{"compound": "TeSe2", "space_group": "No. 1", "method": "PET-OMAD-S (machine-learned potential)", "mean atomic volume [Å³/atom]": 26.0}
{"compound": "CdO", "space_group": "No. 131", "method": "DFT (PBE)", "mean atomic volume [Å³/atom]": 16.7, "observed": "CdO (Fm-3m): volume = 12.94 Å³/atom (diffraction)"}
{"compound": "β-Ge3N4", "space_group": "No. 176", "method": "DFT (PBEsol)", "mean atomic volume [Å³/atom]": 12.4}
{"compound": "Sn2SiGeS4Se4", "space_group": "No. 5", "method": "DFT (PBEsol)", "mean atomic volume [Å³/atom]": 26.8}
{"compound": "η-AuSn4", "space_group": "Ccce", "method": "MACE-MPA-0 (machine-learned potential)", "mean atomic volume [Å³/atom]": 26.2, "observed": "AuSn4 (Aea2): volume = 24.84 Å³/atom (diffraction)"}
{"compound": "rammelsbergite (NiAs2)", "method": "DFT (PBEsol)", "mean atomic volume [Å³/atom]": 16.0, "observed": "volume = 16.29 Å³/atom (diffraction)"}
{"compound": "Ca2ZnCdO4", "space_group": "P-42m", "method": "DFT (PBE)", "mean atomic volume [Å³/atom]": 16.0}
{"compound": "YGe2TaO8", "space_group": "No. 82", "method": "DFT (PBEsol)", "mean atomic volume [Å³/atom]": 10.5}
{"compound": "Cs2ZnS2O6", "space_group": "No. 166", "method": "DFT (PBEsol)", "mean atomic volume [Å³/atom]": 16.5}
{"compound": "SnSi3Ge2N8", "space_group": "No. 6", "method": "DFT (PBEsol)", "mean atomic volume [Å³/atom]": 11.9}
{"compound": "w-BN", "space_group": "No. 186", "method": "DFT (PBE)", "mean atomic volume [Å³/atom]": 6.0, "observed": "BN (F-43m): volume = 5.91 Å³/atom (diffraction)"}
{"compound": "stishovite (SiO2)", "method": "DFT (PBEsol)", "mean atomic volume [Å³/atom]": 7.9, "observed": "volume = 7.75 Å³/atom (diffraction)"}
{"compound": "InGa3S6", "space_group": "No. 146", "method": "PET-OMat-S (machine-learned potential)", "mean atomic volume [Å³/atom]": 19.8}
{"compound": "Na4Ag2SbAs", "space_group": "No. 38", "method": "DFT-LDA", "mean atomic volume [Å³/atom]": 22.5}
{"compound": "Li2BiNbO6", "space_group": "No. 146", "method": "DFT (PBE)", "mean atomic volume [Å³/atom]": 11.4}
{"compound": "ST12 Ge", "method": "DFT (PBE)", "mean atomic volume [Å³/atom]": 21.6, "observed": "volume = 20.45 Å³/atom (diffraction)"}
{"compound": "NiAs-type PtSn", "method": "MACE-MPA-0 (machine-learned potential)", "mean atomic volume [Å³/atom]": 20.9, "observed": "volume = 19.91 Å³/atom (diffraction)"}
{"compound": "MgCdInGa3O8", "space_group": "No. 160", "method": "PW91", "mean atomic volume [Å³/atom]": 12.2}
{"compound": "In4ScAlAs5N", "space_group": "No. 156", "method": "DFT (PBEsol)", "mean atomic volume [Å³/atom]": 24.9}
{"compound": "Hf4AgZnAlGa5", "space_group": "No. 2", "method": "PET-OMAD-S (machine-learned potential)", "mean atomic volume [Å³/atom]": 16.5}
{"compound": "In2SeS", "space_group": "No. 186", "method": "rVV10", "mean atomic volume [Å³/atom]": 29.1}
{"compound": "IrCoAl2", "space_group": "No. 225", "method": "PET-OMat-S (machine-learned potential)", "mean atomic volume [Å³/atom]": 12.8}
{"compound": "Ca2Cd2SbAsI2", "space_group": "Fmm2", "method": "PBE+D3(BJ)", "mean atomic volume [Å³/atom]": 39.9}
{"compound": "IrInBi", "space_group": "F-43m", "method": "DFT-LDA", "mean atomic volume [Å³/atom]": 22.4}
{"compound": "VNbC2", "space_group": "P-6m2", "method": "DFT (PBEsol)", "mean atomic volume [Å³/atom]": 10.2}
{"compound": "Fe2Co5", "space_group": "No. 12", "method": "PET-OMat-S (machine-learned potential)", "mean atomic volume [Å³/atom]": 11.1}
{"compound": "RuNbO4", "space_group": "No. 22", "method": "DFT (PBEsol)", "mean atomic volume [Å³/atom]": 11.7}
{"compound": "MoCoB", "space_group": "P-62m", "method": "DFT (PBEsol)", "mean atomic volume [Å³/atom]": 10.0, "observed": "MoCoB (Pnma): volume = 10.39 Å³/atom (diffraction)"}
{"compound": "Hg2TeSe", "space_group": "No. 115", "method": "LAK", "mean atomic volume [Å³/atom]": 34.7}
{"compound": "Ga4SbAs3", "space_group": "No. 215", "method": "DFT-LDA", "mean atomic volume [Å³/atom]": 23.5}
{"compound": "cubic AlP", "method": "GFN1-xTB (tight binding)", "mean atomic volume [Å³/atom]": 21.5}
{"compound": "WMoSe3Te", "space_group": "No. 31", "method": "PET-OMat-S+D3(BJ) (machine-learned potential)", "mean atomic volume [Å³/atom]": 21.1}